Computed values

DFT-r2SCAN gives TaSrF₇ [P2₁/m] a density of 5.66 g/cm³, an energy above competing phases of -102 meV/atom and a cohesive energy of 5.60 eV/atom.
DFT-PBE gives UGeSe [P4/nmm] a net magnetic moment of 0.00 μB/atom.
r²SCAN+rVV10 gives Mo₂LiS₄F [P3m1] a formation energy of -1.50 eV/atom.
r²SCAN+rVV10 predicts that LaMnPO [P4/nmm] has a density of 5.57 g/cm³, an energy above competing phases of -150 meV/atom and a cohesive energy of 5.78 eV/atom.
DFT-r2SCAN predicts that NiTa₂C [P4/nmm] has a net magnetic moment of 0.00 μB/atom.
DFT-r2SCAN predicts that Mo₂NbO₈ [Cm] has a formation energy of -2.33 eV/atom.
DFT-HSE06 predicts that AlOCl [Pca2₁] has a calculated band gap of 5.62 eV.
DFT-PBEsol gives Ru₃CaLi₂P₃ [P4/nmm] a volume of 16.2 Å³/atom.
In the lab, Fe2ZnO4 (Fd-3m) shows an ordered moment of 3 μB (single crystal, for Fe, 6 K, single-crystal neutron diffraction). In the lab, Fe2ZnO4 (spinel, Fd-3m) shows a saturation magnetisation of 0.197 T (film, nanostructure, sputtered, annealed 400 C in air, nanocrystalline, cation-disordered, field in plane). r²SCAN+U gives Fe₂ZnO₄ [R3m] a largest atomic moment of 3.97 μB, a magnetisation of 0.78 T and a lead of parallel spins over the best other order of -127 meV per magnetic atom.
DFT-r2SCAN predicts that Li2CrHO2 [P-3m1] has a density of 3.20 g/cm³ and a cohesive energy of 4.21 eV/atom.
DFT-r2SCAN gives SrCoIr [Imma] a volume of 18.5 Å³/atom.
DFT-r2SCAN gives Ba5PtGa5 [P-6m2] a volume of 29.4 Å³/atom.
DFT-r2SCAN gives WVC₂ [R3m] a density of 11.09 g/cm³, an energy above competing phases of 50 meV/atom, a cohesive energy of 7.31 eV/atom and a states at Fermi level of 0.32 per eV per atom.
DFT-r2SCAN predicts that Ba₆N₃Te [P6₃/m] has a formation energy of -0.87 eV/atom.
PET-OMAD, anharmonic (SCPH) (on a structure that the potential relaxed and DFT didn't) gives BiAgS₂ [Fd3̄m] (temperature: 300) a lowest static frequency in the superlattice at 300 K by SCPH in a learned potential of 27 cm⁻¹, a static frequency of the softest mode that doubles the cell at 300 K by SCPH in a learned potential of 27 cm⁻¹, an anharmonicity σ at 300 K by SCPH in a learned potential of 0.40, a vibrational free energy at 300 K by SCPH in a learned potential of -52.2 meV per atom and a temperature from which it is stable by SCPH in a learned potential of 0.0 K.
DFT-r2SCAN gives HfSnB₂O₆ [R3̄] a volume of 12.0 Å³/atom.
DFT-r2SCAN gives Tl₄SmLi₂ [Pmma] (remark: 4f levels left out) a calculated band gap of 0.00 eV.
DFT-PBE gives Ru₃Sr₂O₁₀ [C2/m] (no spin) a formation energy of -1.49 eV/atom.
DFT-r2SCAN predicts that Al₂NiFeSi [P3m1] has a shear modulus of 95.6 GPa and a Young's modulus of 237 GPa.
DFT-PBE predicts that BeB₅P₃ [P3m1] has a density of 2.84 g/cm³, an energy above competing phases of 121 meV/atom and a cohesive energy of 5.27 eV/atom.
HSE06 with spin-orbit coupling predicts that Zn₃As₂ [P4₂/nmc] has an excess of the least direct gap over the band gap by HSE06 with spin-orbit coupling of 0.00 eV and a narrowing of HSE06's band gap by spin-orbit coupling of 0.08 eV.
DFT-HSE06 gives In₂BaSiS₆ [Cc] a calculated band gap of 3.36 eV.
DFT-PBE predicts that AgFe₂O₆As [Fdd2] has a density of 3.95 g/cm³, an energy above competing phases of 16 meV/atom and a cohesive energy of 4.47 eV/atom.
Experiment gives Fe2BaSe4 (I4/m) an ordered moment of 2.09 μB (for Fe, at 2 K, by neutron diffraction, on a powder). DFT-r2SCAN predicts that Fe₂BaSe₄ [I422] has a largest atomic moment of 3.37 μB, a magnetisation of 0.00 T and a lead of parallel spins over the best other order of -535 meV per magnetic atom.